DFT results

When monoclinic MoIn8Cd7Cs8F48 (space group Cm) is calculated with HSE06 hybrid DFT, the theoretical band-gap energy is 0.00 eV.
We ran r2SCAN meta-GGA on the (010) surface of TaAl (space group Cmmm) and found that its surface energy σ is 2.19 J m-2.
When orthorhombic RuCo3O8 (space group Immm) is calculated with r2SCAN meta-GGA, the E_form is -1.16 eV atom⁻¹.
When Si2Se (space group Cmcm) is calculated with r²SCANh, the E_form is -0.22 eV atom⁻¹.
We ran r2SCAN meta-GGA on dolomite-type barium titanium borate (space group R-3) and found that its G-modulus is 48 GPa and its Young's modulus (Y) is 125 GPa.
When the Vac_Mo^{0} defect in cubic Mo2CaO4 (space group Fd-3m) is calculated with r²SCAN+U, the total magnetic moment change ΔM upon vacancy formation is 0.00 μ_B.
We ran G₀W₀@r²SCAN on cubic barium tin oxide (space group Pm-3m) and found that its theoretical G0W0 band gap is 3.08 eV. Experimentally, it has a band gap of 3.1 eV (perovskite).
We ran r2SCAN meta-GGA on chalcopyrite SnBeP2 and found that its hydrogenic donor ionization energy E_D is 42.7 meV, its effective Bohr radius of a hydrogenic donor is 13.7 Å and its static permittivity ε_s in the screened Coulomb potential of a point charge is 11.7.
When the H_i defect in tetragonal CdHg2MgS4 (space group I-42m) is calculated with r²SCAN+rVV10, against HSE06's band edges, the H⁺ interstitial formation energy at the valence band edge is -0.09 eV.
When the (0 1 0) orthorhombic AlMgSc3 surface (space group Cmcm) is calculated with r2SCAN meta-GGA (remark: on (010), next to Sc), the dissociation barrier of adsorbed CH4 (r2SCAN) is 0.75 eV, the r2SCAN E_act for surface dissociation of CH4 (gas-phase initial state) is 0.627 eV and the r2SCAN TS energy for CH4 dissociation relative to the gas-phase molecule and clean surface is 0.63 eV.
When tetragonal Ag2BaO2 (space group I41/amd) is calculated with r2SCAN meta-GGA, the volume per atom is 18.5 Å³ per atom.
When rhombohedral Al28Nb14C35F (space group R3) (spin-restricted) is calculated with r2SCAN meta-GGA, the theoretical band-gap energy is 0.00 eV.
When trigonal In3Ag2 (space group P-3m1) is calculated with r2SCAN meta-GGA, the total magnetic moment per atom is 0.00 μB per atom.
When rhombohedral VTiO3 (space group R-3) is calculated with r²SCAN+U, the largest atomic magnetic moment is 2.06 μ_B, the saturation magnetic polarisation J_s is 0.00 T and the E(lowest non-FM order) − E(FM) is -211 meV per magnetic atom.
When cubic IrBaAs (space group P213) is calculated with r2SCAN meta-GGA, the bulk modulus B is 87 GPa.
When monoclinic Mo2Tb2C3 (space group C2/m) is calculated with r2SCAN meta-GGA, the D_calc is 8.67 g/cm^3, the signed distance to the hull of all other phases (positive above) is -53 meV/atom and the Fermi-level density of states is 0.21 per eV per atom.
We ran r2SCAN meta-GGA on the (01-11) trigonal MnHfSb2 surface (space group P-3m1) and found that its surface energy σ is 0.85 J m-2.
We ran the study of a defect in HSE06 (with r²SCAN+rVV10's lattice and size correction) on the Sn_Bi defect in triclinic Bi10Ca2O17 (space group P1) and found that its E_C − E_D (HSE06) is 0.92 eV, its defect acceptor ionization energy E_A − E_V calculated with HSE06 is 2.66 eV and its HSE06 ionization energy of the deepest defect level, measured from the nearer band edge is 0.92 eV.
When orthorhombic PdSr2Ge (space group Amm2) is calculated with r²SCAN+rVV10, the total magnetic moment per atom is 0.00 μB per atom.
When L12 Ag3Mg is calculated with r2SCAN meta-GGA, the G-modulus is 24 GPa and the Young's modulus (Y) is 67 GPa.
When the Au_Zn defect in rhombohedral ordered Mg0.8Zn0.2Se (space group R3m) is calculated with the study of a defect (r²SCAN+rVV10, against HSE06's band edges, with one trapped carrier's self-interaction removed), the defect formation enthalpy at mid-gap E_F under the growth conditions most favourable to the defect is 0.88 eV.
We ran GGA-PBEsol on cubic titanium monocarbide and found that its volume per atom is 9.9 Å³ per atom. Measurements on TiC (Fm-3m) find a volume of 10.13 Å³/atom (diffraction).
When interstitial Na in Al2SnO4 (space group Ama2) is calculated with the study of a defect in DD-RSH-CAM (with r²SCAN's lattice and size correction), the E_C − E_D (DD-RSH-CAM) is 1.01 eV, the defect acceptor ionization energy E_A − E_V from DD-RSH-CAM is 4.89 eV and the DD-RSH-CAM depth of the defect's deepest level from the nearer band edge is 1.01 eV.
We ran DD-r²SCANH on K2NiF4-type C2S and found that its theoretical band-gap energy is 7.61 eV.